DFT results

| compound | symmetry | case | method | remark | result | observed |
|---|---|---|---|---|---|---|
| InGa4AlAs3N3 | #1 | - | PET-MAD-S 1.6 (machine-learned potential) | - | longitudinal speed of sound in a polycrystal 5.642 km/s; transverse speed of sound in a polycrystal 3.148 km/s; elastic Debye temperature 407.5 K | - |
| IrFe8 | I4/mmm | - | PBEsol | doubtful | density 11.05 g/cm³; mean distance to the nearest neighbour 2.406 Å; lattice constant a 7.386 Å; lattice constant c 3.519 Å; mean distance from Fe to its 12 nearest neighbours 2.467 Å | - |
| zirconium molybdate (ZrMo2O8) | #15 | Ta incorporated on the Mo sublattice, on 1 of 8 sublattice sites | PBEsol | - | substitution energy -0.36 eV | - |
| GaAl2PAs2 | #71 | (100) facet, 3.6 Å thick film | LDA | doubtful: it includes the strain energy of another functional's geometry | surface energy 0.63 J/m² | - |
| Ca4GaP | P4/mmm | - | HSE12s | - | density of states within about 0.4 eV of the Fermi level 0.319 states/eV per atom | - |
| Li2MgZrSe3S | #6 | - | PBEsol | - | volume 19.3 Å³ per atom | - |
| lutetium(III) telluride (Lu2Te3) | #70 | (001) facet, 6.3 Å thick film | r2SCAN | - | ionization potential 5.04 eV | - |
| MnRhCoGa | F-43m | - | r2SCAN | - | lowest optical phonon at the zone centre (negative if imaginary) 198.1 cm⁻¹ | - |
| MgZrRhCu | #216 | - | HLE17 | - | density of states within about 0.4 eV of the Fermi level 0.815 states/eV per atom | - |
| Cu2In2SeS3 | #5 | - | PET-OMat-S (machine-learned potential) | - | energy of formation -0.48 eV per atom | - |
| TiRh3 | - | (111)-cut slab, ~13 Å thick, outermost Rh replaced by Zn | PBEsol | - | work function 4.70 eV | - |
| CsCl-type iron monoaluminide | - | - | HSEsol | - | density of states within about 0.4 eV of the Fermi level 0.735 states/eV per atom; spin polarisation near the Fermi level -81.98 %; largest spin moment on one atom 0.949 μB | ordered moment 0 μB (for Fe) |
| Sr2Pd4Sn3As | #115 | neutral interstitial Sr, 30-atom supercell, referenced to the pure elements | MACE-MPA-0 (machine-learned potential) | doubtful: a label or description may not fit the structure that was computed | defect formation energy 2.09 eV | - |
| BaAs3 | #12 | - | PBEsol | - | energy of formation -0.62 eV per atom | - |
| LaTaGe | #129 | Si incorporated on the Ge sublattice, on 1 of 8 sublattice sites | BEEF-vdW | doubtful: it includes the strain energy of another functional's geometry | substitution energy -0.05 eV | - |
| Ga2Al2NP3 | #160 | neutral vacancy on the P sublattice (next to 1 Al and 3 Ga), periodic cell with 32 atoms | LDA | doubtful | net spin moment of the cell 0.001 μB; largest spin moment on one atom 0.000 μB | - |
| Ge3Si | #122 | (110) facet, d_slab = 11.9 Å, hydrogen termination | PBEsol | - | ionization potential 4.34 eV | - |
| AuAg8 | #139 | (110) facet, 12.2 Å thick film | PBEsol | - | work function 4.39 eV | - |
| MnGaAlO4 | #63 | - | PBEsol+DMFT | not the ground state | largest lasting moment of a d shell in the paramagnet 4.863 μB; largest instantaneous moment of a d shell 4.876 μB | - |
| CsNaTlBi | R3m | Se substituting for Bi, 1 in 8 | r2SCAN+D3(BJ)-ATM | - | net spin moment of the cell 1 μB; largest spin moment on one atom 0.115 μB | - |
| ZrVS2Se2 | #10 | 2D sheet, 1 layer thick | r2SCAN+D3(BJ)+SOC | - | density of states within about 0.2 eV of the Fermi level 0.290 states/eV per atom; largest spin moment on one atom 1.331 μB; largest orbital moment on one atom, in size 0.019 μB | - |
| Au6CuSn12 | #148 | (11-20) facet, 12.1 Å thick film | r2SCAN | - | work function 4.21 eV | - |
| RbCa2Cl5 | #71 | neutral interstitial Cu atom, periodic cell with 32 atoms | HSE06 | - | computed widest gap near the Fermi level 3.478 eV; computed gap between filled and empty levels 0.714 eV; net spin moment of the cell 1 μB; largest spin moment on one atom 0.103 μB | - |
| La2Sc | #155 | (10-10) facet, 3.6 Å thick film | HSE06 | - | density of states within about 0.2 eV of the Fermi level 1.696 states/eV per atom | - |
| yuanjiangite (AuSn) | - | Pt incorporated on the Au sublattice, on 1 of 16 sublattice sites | SG4 | - | density of states within about 0.4 eV of the Fermi level 0.345 states/eV per atom | - |
| V4CP2N | P-3m1 | neutral N-on-P antisite, 32-atom cell, from the pure elements | MACE-MPA-0 (machine-learned potential) | - | defect formation energy 1.13 eV | - |
| Au3Zn | #187 | (11-20) facet, 5.8 Å thick film | HSE06 | - | work function 4.67 eV | - |
| InAl8 | #139 | (001) facet, 4.0 Å thick film | HSE06 | doubtful | density of states within about 0.2 eV of the Fermi level 0.442 states/eV per atom | - |
| Ag5SnSe6 | #12 | (010) facet, 17.3 Å thick film | LDA | - | density of states within about 0.2 eV of the Fermi level 0.504 states/eV per atom | - |
| Cs3La3Te5S | #8 | - | HSE06 | - | density 4.907 g/cm³; mean distance to the nearest neighbour 3.260 Å; lattice constant a 8.118 Å; lattice constant b 14.06 Å; lattice constant c 9.223 Å; β of the conventional cell 107.2 ° | - |
| Sc3Pd2 | #127 | - | r2SCAN+rVV10 | doubtful: it includes the strain energy of another functional's geometry | energy of formation -0.72 eV per atom | - |
| Ir2PtNiAl4 | #99 | - | LDA | - | density of states within about 0.4 eV of the Fermi level 0.293 states/eV per atom | - |